{"formula": "FeZnNaF6", "sg": "#163", "xc": "r2SCAN+U", "density [g cm⁻³]": 4.07}
{"formula": "TiCe2B5", "sg": "#51", "xc": "DFT-PBE", "net magnetization [Bohr magnetons per atom]": 0.00}
{"formula": "Ni3Rb2S4", "sg": "#194", "xc": "DFT-PBE", "density [g cm⁻³]": 3.65, "cohesive energy Ec [eV atom⁻¹]": 3.86}
{"formula": "potassium nickel trichloride", "sg": "#194", "xc": "r2SCAN+rVV10", "volume [Å3/atom]": 23.0, "measured": "KNiCl3 (P63cm): volume = 23.80 Å³/atom (diffraction)"}
{"formula": "OsTaSb", "sg": "#216", "xc": "rev-vdW-DF2", "density [g cm⁻³]": 13.72, "decomposition energy (negative if stable) [meV atom⁻¹]": 10}
{"formula": "Na2LiSn", "sg": "F-43m", "xc": "DFT-PBEsol", "formation energy per atom [eV atom⁻¹]": -0.19}
{"formula": "magnesium fluoride", "sg": "#62", "xc": "DFT-PBE", "net magnetization [Bohr magnetons per atom]": 0.00}
{"formula": "GaCs3Te3", "sg": "#189", "xc": "DFT-r2SCAN", "density [g cm⁻³]": 4.04, "decomposition energy (negative if stable) [meV atom⁻¹]": 17, "cohesive energy Ec [eV atom⁻¹]": 2.76}
{"formula": "sodium cyanide", "sg": "#44", "xc": "DFT-r2SCAN", "density [g cm⁻³]": 1.71, "decomposition energy (negative if stable) [meV atom⁻¹]": 196, "cohesive energy Ec [eV atom⁻¹]": 4.78, "measured": "NaCN (Fm-3m): density = 1.6 g/cm³ (298 K)"}
{"formula": "HfScCN", "sg": "#166", "xc": "DFT-r2SCAN", "density [g cm⁻³]": 8.56, "decomposition energy (negative if stable) [meV atom⁻¹]": 114, "cohesive energy Ec [eV atom⁻¹]": 7.22, "density of states at the Fermi level [per eV per atom]": 0.077}
{"formula": "alpha′-V2NaO5", "xc": "r2SCAN+U", "net magnetization [Bohr magnetons per atom]": 0.00}
{"formula": "Ba2HoWO6", "sg": "I4/mmm", "xc": "r2SCAN+U", "volume [Å3/atom]": 14.8}
{"formula": "SnPbF8", "sg": "#119", "xc": "r2SCAN+rVV10", "density [g cm⁻³]": 6.49, "decomposition energy (negative if stable) [meV atom⁻¹]": -1, "cohesive energy Ec [eV atom⁻¹]": 3.76}
{"formula": "FeCuTl2Cl6", "sg": "#14", "xc": "r2SCAN+U+rVV10", "net magnetization [Bohr magnetons per atom]": 0.30}
{"formula": "ErS2", "sg": "P21/c", "xc": "DFT-r2SCAN", "volume [Å3/atom]": 19.6}
{"formula": "PtPd2Fe", "sg": "#123", "xc": "DFT-r2SCAN", "calculated VBM–CBM gap [eV]": 0.00}
{"formula": "barium bromoiodide", "sg": "#62", "xc": "DFT-r2SCAN", "calculated VBM–CBM gap [eV]": 3.98, "measured": "optical gap = 5.35 eV (exciton peak in VUV luminescence excitation spectrum)"}
{"formula": "La4CdPb", "sg": "P-6m2", "xc": "DFT-r2SCAN", "volume [Å3/atom]": 33.2}
{"formula": "cubic magnesium silicide", "xc": "DFT-HSE06", "calculated VBM–CBM gap [eV]": 0.56, "measured": "band gap = 0.77 eV (extrapolated to 0 K)"}
{"formula": "ReOs2O6", "sg": "#14", "xc": "DFT-r2SCAN", "formation energy per atom [eV atom⁻¹]": -1.19}
{"formula": "Ti4Co2AgIn4", "sg": "P2/m", "xc": "DFT-r2SCAN", "maximum atomic magnetic moment μ_max [μB]": 0.92, "volume magnetization μ0M [T]": 0.00, "unsigned degree of spin polarisation at EF [%]": 0.0, "ferromagnetic stabilization energy relative to the lowest competing magnetic order [meV per magnetic atom]": -18}
{"formula": "Fe2CaGeO6", "sg": "#5", "xc": "r2SCAN+U", "density [g cm⁻³]": 4.46}
{"formula": "HgFeKAs", "sg": "#129", "xc": "DFT-r2SCAN", "net magnetization [Bohr magnetons per atom]": 0.00}
{"formula": "Ir2PrB2", "sg": "#70", "xc": "DFT-PBE", "K0 [GPa]": 191}
{"formula": "LiBeNiCo3O8", "sg": "R3m", "case": "no spin", "xc": "r2SCAN+U", "density [g cm⁻³]": 5.30}
{"formula": "Ni2Lu Laves phase", "sg": "#227", "case": "(100) surface plane, ISPIN = 1", "xc": "DFT-r2SCAN", "work function [eV]": 3.58}
{"formula": "CaCO3", "sg": "P321", "xc": "DFT-HSE06", "calculated VBM–CBM gap [eV]": 7.03}
{"formula": "barium cyanamide", "sg": "#140", "xc": "DFT-HSE06", "calculated VBM–CBM gap [eV]": 3.81}
{"formula": "SrIn2P2", "sg": "P63/mmc", "xc": "r2SCAN+rVV10", "K0 [GPa]": 59}
{"formula": "CrInCs4Cl8", "sg": "#139", "xc": "r2SCAN+U", "formation energy per atom [eV atom⁻¹]": -1.83}
{"formula": "SnLi", "sg": "#221", "xc": "DFT-r2SCAN", "calculated VBM–CBM gap [eV]": 0.00, "measured": "SnLi (P2/m): band gap = 0 eV (metallic, no gap)"}
{"formula": "Hg7O6F2", "sg": "#5", "xc": "r2SCAN+rVV10", "net magnetization [Bohr magnetons per atom]": 0.00}